Task: estimate the HSE result for monoclinic NaOH·H2O (#14).
Answer: computed minimum vertical gap between the valence and conduction bands 6.27 eV

Task: estimate the r²SCAN result for triclinic NiHf2S4 (#2).
Answer: computed minimum vertical gap between the valence and conduction bands 0.53 eV

Q: What does HSE give for Rb2CaZn2Si2H10 (P-1)?
A: The computed minimum vertical gap between the valence and conduction bands is 3.73 eV.

Task: estimate the HSE result for rhombohedral KYS2 (#166).
Answer: computed minimum vertical gap between the valence and conduction bands 4.07 eV and computed band gap in the presence of spin-orbit coupling 3.24 eV
Experiment gives KYS2 (R-3m) a band gap of 4.01 eV (doped, band edge in photoluminescence excitation).

Q: What does HSE give for InGaSe3 (R3m)?
A: The computed minimum vertical gap between the valence and conduction bands is 1.27 eV.

Q: What does HSE06+D3 give for monoclinic Cd2Al2Te5 (#5)?
A: The computed minimum vertical gap between the valence and conduction bands is 2.43 eV, the computed band gap in the presence of spin-orbit coupling is 2.19 eV, the density is 5.44 g/cm3 and the energy above the convex hull of competing phases is 14 meV per atom.

Q: What does HSE give for monoclinic Y2MgPtW2O12 (#4)?
A: The computed minimum vertical gap between the valence and conduction bands is 2.87 eV.

Q: What does HSE give for orthorhombic MgGa4GeP6 (#21)?
A: The computed minimum vertical gap between the valence and conduction bands is 1.95 eV and the computed band gap in the presence of spin-orbit coupling is 1.90 eV.

Q: What does r²SCAN+rVV10 give for orthorhombic magnesium selenide (MgSe) (#62) (treated as non-magnetic)?
A: The computed minimum vertical gap between the valence and conduction bands is 2.31 eV.
As measured, MgSe (zincblende, F-43m) has a band gap of 4.0 eV.

Q: What does HSE give for MgZn3TeS3 (Pmn21)?
A: The computed minimum vertical gap between the valence and conduction bands is 3.35 eV and the computed band gap in the presence of spin-orbit coupling is 3.24 eV.

Q: What does HSE give for Ag2HgSnSe2S2 (C2)?
A: The computed minimum vertical gap between the valence and conduction bands is 0.75 eV and the computed band gap in the presence of spin-orbit coupling is 0.71 eV.

Q: What does HSE give for orthorhombic Mg2ZnBeTe4 (#31)?
A: The computed minimum vertical gap between the valence and conduction bands is 2.85 eV.

Q: What does HSE06+D3 give for monoclinic LaPSe4 (#11)?
A: The computed minimum vertical gap between the valence and conduction bands is 1.91 eV, the computed band gap in the presence of spin-orbit coupling is 1.84 eV, the density is 5.02 g/cm3 and the energy above the convex hull of competing phases is 40 meV per atom.

Task: estimate the HSE result for HfZrO4 (Pc).
Answer: computed minimum vertical gap between the valence and conduction bands 5.94 eV and computed band gap in the presence of spin-orbit coupling 5.64 eV

Q: What does HSE06+D3 give for CsAl2SbTe2 (P42/mmc)?
A: The computed minimum vertical gap between the valence and conduction bands is 1.68 eV, the computed band gap in the presence of spin-orbit coupling is 1.46 eV, the density is 4.81 g/cm3 and the energy above the convex hull of competing phases is 33 meV per atom.

Task: estimate the r²SCAN+U result for BaMg6Al6Ti2O20 (R-3).
Answer: computed minimum vertical gap between the valence and conduction bands 4.25 eV and computed band gap in the presence of spin-orbit coupling 4.22 eV